crystal & symmetry & system & measured & method & remark & result \\
\hline
W3RhAl4 & Cmmm & - & - & HSE06 hybrid DFT & doubtful: it includes the strain energy of another functional's geometry & heat of formation -0.19 eV per atom \\
rhombohedral MnRu4Ga3 & R-3m & - & - & PET-OMat-S (machine-learned potential) & not the ground state & heat of formation -0.25 eV per atom \\
orthorhombic Pb3HgSeTe3 & Amm2 & - & - & HSE06 hybrid DFT & - & wavenumber of the lowest-lying optical phonon at the Brillouin zone centre (negative if imaginary) 26.96 cm^-1 \\
orthorhombic Mo2TiSi3 & Amm2 & - & - & MS-PBEl & - & atomic volume 14.3 Å³/atom \\
trigonal Mg2Al2S3Te2 & P-3m1 & -2.4% equibiaxial strain in (0001) & - & MACE-MPA-0+D3(BJ) (machine-learned potential) & - & atomic volume 22.9 Å³/atom \\
orthorhombic PbCd4Se5 & Imm2 & sheared by +1.8% between the [100] and [010] axes & - & HSE06 hybrid DFT & - & computed band gap 1.90 eV \\
rhombohedral ruthenium & R-3m & - & - & r2SCAN meta-GGA & without LO-TO splitting & highest optical phonon frequency at Γ 268 cm^-1 \\
orthorhombic TeOF2 & Pca2_1 & - & TeOF2 (P21): volume 15.07 Å³/atom (diffraction) & HSE06+D3(BJ) & - & atomic volume 16.2 Å³/atom \\
InAl2N3 & P3m1 & -1% uniaxial strain along [0001] & - & DD-PBE0 & - & computed Eg^dir 2.546 eV \\
2H-tungsten disulfide & - & -4.5% uniaxial deformation along [1-100] & unstrained WS2 (P63/mmc): thermal conductivity 53 W/(m K) (bilayer), thermal conductivity 124 W/(m K) (in the basal plane, 295 K) & rev-vdW-DF2 & - & wavenumber of the lowest-lying optical phonon at the Brillouin zone centre (negative if imaginary) 24.98 cm^-1; κl,avg (300 K) 122.3 W m-1 K-1; κL perpendicular to c at 300 K 182.2 W m-1 K-1; isotopically pure lattice thermal conductivity κ_pure at 300 K, averaged over x, y and z 158.3 W m-1 K-1 \\
rhombohedral zinc telluride & R3m & - & ZnTe (F-43m): band gap 2.39 eV (2 K) & DFT (PBEsol) & - & computed band gap 1.25 eV \\
Y2BiSbSe6 & Pm & on the lattice of Y2BiSbS6 & - & r2SCAN meta-GGA & doubtful & static relative permittivity 27.4 \\
tetragonal BaMn2Sb2 & I4/mmm & - & ordered moment 3.83 μB (for Mn, at 6 K, by neutron diffraction, on a single crystal) & vdW-DF-C09 & not the ground state & average DOS within approximately ±0.2 eV of the Fermi level 0.853 states/eV per atom; spin polarisation in the vicinity of the Fermi level -40.42 %; maximum atom-resolved spin moment 3.417 μ_B \\
monoclinic HfV2S2Se3Te & Cm & - & - & HSE06+D3(BJ) & - & computed band gap 0.00 eV \\
Al2Te3 & Cc & at 2 GPa & - & r2SCAN meta-GGA & - & atomic volume 30.6 Å³/atom \\
trigonal BaSr2As2 & P-3m1 & - & - & DFT-LDA & - & ⟨ε∞⟩ 7.957; directionally averaged long-wavelength refractive index 2.821 \\
orthorhombic Ba2MgBi2 & Cmc2_1 & - & - & DFT (PBEsol) & - & electron effective mass m* 0.09 m_e \\
monoclinic Na2Pb2S3 & C2/m & - & - & PET-OMAD-S (machine-learned potential) & - & atomic volume 28.3 Å³/atom \\
trigonal CdHgZn4S6 & P3m1 & - & - & DFT (PBEsol) & doubtful & ⟨ε∞⟩ 6.795; directionally averaged long-wavelength refractive index 2.607 \\
orthorhombic CsCuClI & Cmcm & - & - & DFT (PBEsol) & - & ⟨ε∞⟩ 4.158; directionally averaged long-wavelength refractive index 2.039 \\
Ta4Al2CN & P-3m1 & - & - & r2SCAN meta-GGA & - & heat of formation -0.68 eV per atom \\
monoclinic Pb3Sn3SeS5 & Cm & -1.5% equibiaxial strain in (100) & - & r2SCAN meta-GGA & - & strain energy Es 2.138 meV per atom; average in-plane stress (tensile positive) -0.865 GPa \\
cubic SrPdAg4 & F-43m & - & - & vdW-DF2 & - & average DOS within approximately ±0.2 eV of the Fermi level 0.280 states/eV per atom \\
orthorhombic SrMgPdSn2 & F222 & - & - & PET-OMat-S (machine-learned potential) & - & max. Γ phonon freq. (computed cell) 256.1 cm^-1 \\
cubic Al3Si & Pm-3m & - & - & HSE12 & doubtful & average DOS within approximately ±0.2 eV of the Fermi level 0.302 states/eV per atom; average vF 13.68 10⁵ m/s \\
orthorhombic Hf3TiIn & Imm2 & +3% uniaxial deformation along [100] & - & DFT (PBEsol) & - & computed band gap 0.00 eV \\
orthorhombic bismuth indate & Pna2_1 & +1.5% equibiaxial strain in (010) & - & rev-vdW-DF2 & - & computed band gap 2.96 eV \\
cubic Y6SnGeC2 & Fm-3m & - & - & PET-OMat-S (machine-learned potential) & - & compression modulus 81 GPa \\
rhombohedral ordered Si0.5Ge0.375Sn0.125 & R3m & - & - & vdW-DF3-opt1 & - & atomic volume 22.8 Å³/atom \\
tetragonal aluminum phosphide & P4_2/mnm & - & - & DFT (PBEsol) & - & wavenumber of the lowest-lying optical phonon at the Brillouin zone centre (negative if imaginary) 42.27 cm^-1 \\
tetragonal Ba2ScO3Cl & P4/nmm & - & - & MACE-MPA-0 (machine-learned potential) & - & shear modulus (VRH average) 34.38 GPa; E_Hill 87.20 GPa; C11 115.3 GPa; C12 57.61 GPa; C13 36.51 GPa; C33 85.66 GPa \\
trigonal TaSi2C3 & P3m1 & keeping the TiSi2C3 lattice & - & HSE06 hybrid DFT & - & average DOS within approximately ±0.2 eV of the Fermi level 0.242 states/eV per atom \\